Computed values

With GGA-PBE, we obtain for VFe2As (space group I4/mmm, No. 139) a formation energy of -0.11 eV/atom.

With r2SCAN+U, we obtain for FrCo2F7 (space group P4/mmm, No. 123) a formation energy of -2.34 eV/atom.

Calculations on Hf4Ta5C5N4 (space group I4/mmm, No. 139) with r²SCAN yield a formation energy of -1.20 eV/atom.

Calculations on Li8O(BO3)2 (space group P-1, No. 2) with r²SCAN yield a formation energy of -2.32 eV/atom.

With GGA-PBE, we obtain for UTi2O6 (space group C2/m) a formation energy of -3.11 eV/atom. As measured, it has a formation enthalpy of -2978 kJ/mol (for the composition U₀.₉₇Ti₂.₀₃O₆, at 298 K, by oxide melt solution calorimetry).

Calculations on Sb2S3 (space group P2_1/m, No. 11) with r2SCAN+rVV10 yield a formation energy of -0.27 eV/atom. In experiments on Sb2S3 (Pnma), the formation enthalpy is -36 kcal/mol, or -0.312 eV/atom (298 K).

Calculations on La2MnO4 (space group Cmce, No. 64) with r²SCAN yield a formation energy of -3.10 eV/atom.

Calculations on Rb2Mn3Se4 (space group Cm, No. 8) with r²SCAN yield a formation energy of -1.18 eV/atom.

Calculations on SiP2O7 (space group P6_3/m, No. 176) with r²SCAN yield a formation energy of -2.50 eV/atom.

Calculations on PmMg14SnBi9 (space group P-1, No. 2) with r²SCAN yield a formation energy of -0.34 eV/atom.

Calculations on Sr3BN3 (space group P4/mmm, No. 123) with r2SCAN+rVV10 yield a formation energy of -1.16 eV/atom.

Calculations on CsNbBr3 (space group P6_3/mmc, No. 194) with HSE yield a formation energy of -1.37 eV/atom.

With r²SCAN, we obtain for ZrOsBe (space group P-62m, No. 189) a formation energy of -0.50 eV/atom.

With HSE, we obtain for LaBN2 (space group I4/mcm, No. 140) a formation energy of -1.23 eV/atom.

With r2SCAN+rVV10, we obtain for Ni2PdBr6 (space group P-31m, No. 162) a formation energy of -0.57 eV/atom.

With r2SCAN+rVV10, we obtain for RbScHf2O6 (space group P-3m1) a formation energy of -3.43 eV/atom.